Simulation summary

Compound	Space group	System	measured	Theory	Remark	Result
Hf1 Mo1 Zr1	I4mm	(100) facet, 6.7 Å thin film	-	HSE06	-	density of states within about 0.2 eV of the Fermi energy 0.919 states/eV per atom
Al1 In4 P5	I-4m2	(100) facet, 4.1 Å thin film	-	HSE06	-	ionization potential 5.87 eV
Au1 Ca2 Ga1	P4/mmm	(110) facet, 7.6 Å thin film	-	HSE06	doubtful: it includes the strain energy of another functional's geometry	surface energy 0.70 J/m^2
Hf1 O6 Pt2	P-31m	(10-11) facet, 12.5 Å thin film	-	r2SCAN	-	surface energy 1.63 J/m^2
Ge6 Mo2 W1	Fmmm	-	-	LDA	doubtful: it includes the strain energy of another functional's geometry	enthalpy of formation -0.16 eV atom⁻¹
Fe6 Ni2 Pt1	C2/m	(100) facet, 10.5 Å thin film	-	r2SCAN	-	density of states within about 0.2 eV of the Fermi energy 0.677 states/eV per atom; spin polarization around the Fermi energy -57.99 %; maximum local spin moment 3.219 μB
Ag1 Cu1 In8 Ni2	P422	gold replacing nickel (site 2 of 2), substitution level 1/4	-	HSE06	-	density of states within about 0.4 eV of the Fermi energy 0.356 states/eV per atom
Mn1 Nb2 Si2	P4/mbm	(100) facet, 12.6 Å thin film	-	r2SCAN+rVV10	not the ground state; doubtful: it includes the strain energy of another functional's geometry	surface energy 2.94 J/m^2
Ba5 Bi2 O2	P4/mmm	-	-	vdW-DF2	-	computed widest gap in the density of states around EF 0.263 eV; computed E_gap (HOMO-LUMO) 0.263 eV
N8 Si3 Sn3	C2	neutral tin vacancy (site 2 of 2), 28-atom host supercell	-	LDA	-	net μ_spin per cell 4 μB; maximum local spin moment 0.273 μB
Bi1 O6 Pb1 Sb1	P312	-	-	AM05	-	average volume per atom 15.5 Å³/atom
C2 Ga2 Mo1 Ta3	P3m1	(11-20) facet, 6.2 Å thin film	-	r2SCAN	-	density of states within about 0.2 eV of the Fermi energy 0.528 states/eV per atom
Pt4 S1 Se4 Te3	Pm	neutral platinum vacancy (site 3 of 4), 24-atom cell, μi = μi(pure element)	-	r2SCAN+rVV10	-	E_f 2.76 eV
Au1 Ba1 Mg2 Si1	Fmm2	-	-	HSEsol	-	density of states within about 0.4 eV of the Fermi energy 0.350 states/eV per atom
O4 Si1 Ti1	P-42₁m	(100) facet, 4.4 Å thin film	-	r2SCAN+D3(BJ)-ATM	-	surface energy 1.03 J/m^2
Bi2 In3 La1	C2/c	(001) facet, 4.6 Å thin film	-	HSE06	-	electron affinity (EA) 3.99 eV
Li2 Na2 P2 Sr1	R-3m	(11-20) facet, 11.1 Å thin film	-	rev-vdW-DF2	doubtful: it includes the strain energy of another functional's geometry	surface energy 0.77 J/m^2
Ag2ZnSnS4	I-42m	Gd substituting for Ag, 1 in 8	-	PBEsol	-	a 5.553 Å; c 11.93 Å; avg. dopant–NN distance (4 neighbors) 2.639 Å; relative change in mean atomic volume 3.277 %
Ca2 Cu4 Si3 Zn1	P-4m2	neutral silicon vacancy (4-fold site), 30-atom host supercell	-	N12	-	density of states within about 0.4 eV of the Fermi energy 0.429 states/eV per atom
C1 Sc5	R-3m	-	-	HISS	-	density of states within about 0.4 eV of the Fermi energy 0.853 states/eV per atom
Al3 Cu1 Ni2 Y3	P-62m	(10-10) facet, 18.1 Å thin film	-	vdW-DF3-opt2	doubtful: it includes the strain energy of another functional's geometry	surface energy 1.70 J/m^2
La1 O3 V1	-	(100) surface slab, approx. thickness 8 Å, Se instead of the outermost O	-	HSE06	-	magnetic moment per atom 0.40 μB/atom
YbNi4As2	P42/mnm	(001) surface, 9.2 Å film	-	HSE06	-	density of states within about 0.2 eV of the Fermi energy 0.572 states/eV per atom
I1 P1 Sr1 Zr1	R3m	(11-20) facet, 8.1 Å thin film	-	LDA	doubtful: the gap is so narrow that the bands may be crossed or inverted	computed minimum direct band gap 0.058 eV
Y2Cu2O2SeS	Imma	-	-	r2SCAN+rVV10	-	mh* (harmonic average over directions) 0.776 mₑ
beta-CoSO₄	-	-	ordered moment 3.22 μB (for Co, 4.2 K, neutron diffraction)	r2SCAN+rVV10	not the ground state	maximum local spin moment 2.647 μB
Al3 As4 Ga1	I-42m	zinc replacing aluminum (site 1 of 2), substitution level 1/15	-	r2SCAN	-	a 5.674 Å; c 11.34 Å; avg. dopant–NN distance (4 neighbors) 2.447 Å; relative change in mean atomic volume -0.116 %
Zr2Ag3	P4/nmm	(100) surface, 7.0 Å film	-	HSE06	-	computed energy gap 0.00 eV
In2 Se1 Te1	R-3m	(11-20) facet, 6.4 Å thin film	-	WC	-	electron work function 4.55 eV
VRh2Ga	P4/mmm	neutral Ga-on-Rh antisite, 32-atom cell, from the pure elements	-	r2SCAN	-	E_f 1.11 eV
Al1 I1 Se1	C2/m	chlorine replacing iodine, substitution level 1/12	-	r2SCAN+D3(BJ)	-	a 14.95 Å; b 3.897 Å; c 7.132 Å; average distance from the dopant site to its nearest neighbor 2.097 Å; relative change in mean atomic volume -0.925 %
La1 Pd1 Sb2	P4/nmm	(100) facet, 4.5 Å thin film	-	optB88-vdW	doubtful: it includes the strain energy of another functional's geometry	surface energy 0.83 J/m^2